Computed values

Compound; Space group; System; Method; Remark; Result; experiment
Ra2AsI; R-3m, no. 166; neutral iodine interstitial, 28 atoms per supercell; HSE06; -; "theoretical widest gap near the Fermi level 1.058 eV; theoretical gap between filled and empty levels 0.983 eV; net spin moment of the cell 1 μB"; -
Fr2BeSe2; Ibam, no. 72; aluminum-for-beryllium substitution, 1/6 substitution; SCAN+rVV10; -; "theoretical widest gap near the Fermi level 2.037 eV; theoretical gap between filled and empty levels 0.000 eV"; -
Cu6TaNbSe8; I-4m2, no. 119; phosphorus-for-selenium substitution (next to 3 Cu and 1 Ta), 1/16 substitution; HSE06; -; "theoretical widest gap near the Fermi level 1.941 eV; theoretical gap between filled and empty levels 0.000 eV"; -
Ga7AlP6As2; Cmm2, no. 35; -; PBEsol; -; "theoretical widest gap near the Fermi level 1.287 eV; theoretical gap between filled and empty levels 1.287 eV"; -
Ca3MgO4; Cmmm, no. 65; -; optPBE-vdW; -; "theoretical widest gap near the Fermi level 3.977 eV; theoretical gap between filled and empty levels 3.977 eV"; -
K2TaNbO6; Imm2, no. 44; strontium-for-potassium substitution, 1/8 substitution; HSE06; -; "theoretical widest gap near the Fermi level 3.233 eV; theoretical gap between filled and empty levels 0.000 eV"; undoped KTa0.5Nb0.5O3 (alloy): band gap = 3.6 eV
Ca3NbN3; Cmcm; neutral Ca vacancy (4-fold site), 28-atom cell; HSE06; doubtful: the moment doesn't fit the electron count, so bands are partly filled on this k-mesh; theoretical widest gap near the Fermi level 0.257 eV; -
Ga2AlN3; Pm, no. 6; neutral vacant gallium site (site 1 of 4), 48 atoms per supercell; HISS; -; "theoretical widest gap near the Fermi level 1.349 eV; theoretical gap between filled and empty levels 1.140 eV; net spin moment of the cell 3 μB; largest spin moment on one atom 0.687 μB"; Ga2AlN3 (alloy, P63mc): band gap = 4.09 eV (film, photoluminescence peak)
TiMo2S5Se; -; sheet; LDA; -; "theoretical widest gap near the Fermi level 1.026 eV; theoretical gap between filled and empty levels 0.121 eV"; -
Rb2Cu2TiTe4; C222, no. 21; zinc-for-copper substitution (site 2 of 2), 1/8 substitution; PBE0; doubtful; theoretical widest gap near the Fermi level 0.921 eV; -
Ge11Si5; P1, no. 1; arsenic-for-germanium substitution (site 1 of 11), 1/44 substitution; PBEsol; -; "theoretical widest gap near the Fermi level 0.368 eV; theoretical gap between filled and empty levels 0.000 eV"; -
GST124; R3m, no. 160; lutetium-for-antimony substitution (site 1 of 2), 1/8 substitution; rVV10; -; "theoretical widest gap near the Fermi level 0.288 eV; theoretical gap between filled and empty levels 0.288 eV"; -
Cs3SO4F; P-43m; Cl substituting for F, 1 in 4; CAM-B3LYP; -; "theoretical widest gap near the Fermi level 9.079 eV; theoretical gap between filled and empty levels 9.079 eV"; -
Cd3ZnS4; P3m1, no. 156; tellurium-for-sulfur substitution (site 5 of 8), 1/24 substitution; HSE03; -; "theoretical widest gap near the Fermi level 2.022 eV; theoretical gap between filled and empty levels 2.022 eV"; -
BiNbO4; P-1; Pt substituting for Nb (site 1 of 2), 1 in 4; r2SCAN+D3(BJ)-ATM; -; "theoretical widest gap near the Fermi level 1.761 eV; theoretical gap between filled and empty levels 0.000 eV"; undoped BiNbO4 (P-1): band gap = 3.36 eV (powder, diffuse reflectance)
SrWO4; C2/c; Hf substituting for Sr, 1 in 4; SCAN+rVV10; -; "theoretical widest gap near the Fermi level 3.230 eV; theoretical gap between filled and empty levels 0.056 eV"; -